First-principles data

We ran HSE06 on CsRbNaAs (P63mc, hexagonal) (under 4 GPa pressure) and found that its theoretical Eg^dir is 1.239 eV.
When Cd2MoWO8 (I-4, tetragonal) is calculated with B1WC, the theoretical E_gap is 4.04 eV.
When MnGeF4 (R-3m, rhombohedral) is calculated with r2SCAN+rVV10, the density is 4.553 g/cm³, the avg. NN distance rNN is 2.236 Å, the cell length a is 3.769 Å, the unit-cell edge length c is 18.11 Å and the average F-site bond length (3 nearest neighbors) is 2.281 Å.
When BaCrV2O8 (P-3m1, trigonal) (in the BaMoV2O8 lattice) is calculated with PBEsol+DMFT, the theoretical E_gap is 0.00 eV.
When SnGeSe4 (P-42c, tetragonal) is calculated with PBEsol, the Debye characteristic temperature from elastic data is 147.3 K.
When CO2 (R-3m, rhombohedral) (under 1.5 GPa pressure) is calculated with rVV10, the V/N is 12.5 Å³ per atom. Experiment gives CO2 (Pa-3) at ambient pressure a volume of 14.82 Å³/atom (150 K, diffraction).
We ran PBEsol on Ca4GeTeSe4 (I4/m, tetragonal) and found that its ΔEf is -1.58 eV/atom.
When Bi2SbGaS6 (R3m, rhombohedral) (under 1.5 GPa pressure) is calculated with rVV10, the V/N is 23.7 Å³ per atom.
When ZnPb3O4 (Amm2, orthorhombic) is calculated with MACE-MPA-0 (machine-learned potential), the V/N is 20.2 Å³ per atom.
When K2Ta4V2O13 (C2/m, monoclinic) is calculated with PBE+U, the V/N is 14.5 Å³ per atom.
We ran OFR2 on Mg4In4Sn (Cm, monoclinic) and found that its average DOS within approximately ±0.2 eV of the Fermi level is 0.414 states/eV per atom.
We ran HSE06 on Cd4Hg2SeTe5 (Cm) and found that its cell length a is 17.01 Å, its lattice constant b is 4.592 Å, its unit-cell edge length c is 10.94 Å, its density is 6.325 g/cm³, its avg. NN distance rNN is 2.784 Å and its conventional unit cell angle β is 105.6 degrees.